First-principles data

r2SCAN meta-GGA gives InGa4BAs6 in P3m1 a ΔHf of -0.2 eV/atom.

DFT (PBEsol) predicts that LiFePb2O6 in R3 has a compression modulus of 75 GPa.

MACE-MPA-0 (machine-learned potential) gives YPdCu4 in R3m a compression modulus of 95 GPa.

HISS gives Mo₂VTa₂ in R-3m a density of electronic states g(E) within roughly 0.2 eV on either side of the Fermi level of 0.605 states/eV per atom, a Hill shear modulus of 69.84 GPa, a VRH Young's modulus of 190.9 GPa, a second-order elastic constant C11 of 332.6 GPa, a second-order elastic constant C12 of 203.1 GPa and a second-order elastic constant C13 of 200.5 GPa.

GAM gives AuYOS in R-3m a ΔHf of -1.5 eV/atom.

DFT (PBEsol) gives hexagonal close-packed Sn (remark: doubtful) a room-temperature resistivity of 13 μΩ·cm. When Sn (metallic, I41/amd) is measured, the resistivity is 12 μΩ cm.

HSE06 hybrid DFT predicts that Rb2TeBr5Cl in I4 (remark: doubtful: it includes the strain energy of another functional's geometry) has a ΔE_mix vs. I4/m Rb₂TeBr₆ and I4/m Rb₂TeCl₆ of 2.450 meV per atom.

mBEEF gives InRuSc₂ in P4/mmm (at 3 GPa) an average volume per atom of 19 Å^3/atom. Experiment gives InRuSc2 (P4/mmm) at ambient pressure a volume of 19.23 Å³/atom (293 K, diffraction).

GLLB-SC predicts that GeBi₄Te₇ in P-3m1 (-3% biaxial strain in the (0001) plane, other dimensions held) has a theoretical E_gap of 0.8 eV. When unstrained GeBi4Te7 (P-3m1) is measured, the band gap is 0.21 eV (electrical resistivity).

DFT (PBEsol) predicts that LuNi4In in F-43m has a lowest zone-centre optic mode frequency (negative when imaginary) of 118.1 1/cm.

MACE-MPA-0+D3(BJ) (machine-learned potential) predicts that HgCdZnO₃ in P1 has a compression modulus of 104 GPa.

r²SCAN+D4 predicts that CdZn₂Se₂Te in Cmc2₁ has a lowest zone-centre optic mode frequency (negative when imaginary) of 39.98 1/cm, a one-third of the trace of the high-frequency dielectric tensor of 6.828 and a zero-frequency electronic refractive index (directional average) of 2.613.

r2SCAN meta-GGA predicts that Sn₂MnTiO₈ in Immm (remark: without LO-TO splitting) has a maximum zone-center phonon frequency (no LO-TO splitting) of 797 1/cm.

SCAN gives CoAuNi in I4mm a magnetization M of 0.9 Bohr magnetons per atom.

HSE06 hybrid DFT predicts that Cd₂OS in Pnma has a theoretical E_gap of 1.1 eV.

HSE06 hybrid DFT predicts that YAgTe2 in P-421m has a theoretical E_gap of 1.5 eV.

r²SCAN+D3(BJ)-ATM predicts that Mg₃BeS₃Se in R3m has a harmonic average of the effective mass of holes over crystal directions of 0.656 m_0.

r²SCAN+D3(BJ) predicts that ZrGeS3Se in Cmc21 has a theoretical E_gap of 0.8 eV.

r2SCAN meta-GGA gives Al₂GaN₂P in P3m1 (remark: doubtful) a phonon-limited basal-plane resistivity at 300 K of 32.99 μΩ·cm, a ρc (phonon-limited, 300 K) of 43.35 μΩ·cm, an electron-phonon mass enhancement parameter λ of 0.167 and an electronic mean free path at T = 300 K of 48.75 nm.

DFT (PBEsol) predicts that CdSrAg₂Cl₆ in R3 has a lowest zone-centre optic mode frequency (negative when imaginary) of 43.27 1/cm, a one-third of the trace of the high-frequency dielectric tensor of 3.804 and a zero-frequency electronic refractive index (directional average) of 1.950.

DFT (PBEsol) gives NaLiCuPS4 in I-4 (-0.8% biaxial strain in the (001) plane) a lowest zone-centre optic mode frequency (negative when imaginary) of 64.10 1/cm, a one-third of the trace of the high-frequency dielectric tensor of 5.744, a zero-frequency electronic refractive index (directional average) of 2.397 and a ne − no of 0.020.

OFR2 predicts that NiCuYGe₂ in I-4m2 (remark: doubtful: it includes the strain energy of another functional's geometry) has a ΔHf of -0.6 eV/atom.

vdW-DF predicts that Nb₂NaKO₆ in Pm (-2.25% biaxial strain in the (001) plane, other dimensions held) has a theoretical E_gap of 2.0 eV.

HSE06 hybrid DFT predicts that GaAuCa₂ in Fm-3m has a second-order elastic constant C44 of 36.36 GPa, a νH of 0.281, a longitudinal sound speed in the polycrystalline material of 3.571 km/s, a shear sound speed (polycrystalline) of 1.973 km/s and a θD^el of 225.2 K.

optB88-vdW predicts that Ge₃SeTe₂ in Immm has a theoretical lowest direct bandgap of 0.410 eV.

r2SCAN meta-GGA predicts that SnGe₃ in R3m (-0.5% biaxial strain in the (0001) plane) has an a of 4.160 Å, a c of 20.55 Å, a ρ of 5.446 g/cm^3, an avg. NN distance rNN of 2.505 Å, a shortest Ge–X distance (X in the first shell) of 2.454 Å and a distance from germanium to the furthest atom in its first coordination sphere of 2.653 Å.

PET-OMat-S (machine-learned potential) gives Ni₂LiAsP in Cmcm a shear sound speed (polycrystalline) of 2.183 km/s and a θD^el of 302.5 K.

HSE06 hybrid DFT gives Pt₂YLa in Amm2 a theoretical E_gap of 0.0 eV.

DFT (PBEsol) gives BiFrBr₆ in R-3 an average volume per atom of 35 Å^3/atom.

optB86b-vdW gives InCuNiHf in F-43m a theoretical E_gap of 0.0 eV.

r²SCAN+rVV10 gives MoNbRuCu in P2/m (on the lattice of TaNbRuCu) a density of electronic states g(E) within roughly 0.2 eV on either side of the Fermi level of 0.764 states/eV per atom and a ⟨vF⟩ of 4.277 10⁵ m/s.

GW (G₀W₀@HSE06) predicts that SrZnSi2N4 in I-4 has a theoretical lowest direct bandgap of 3.752 eV.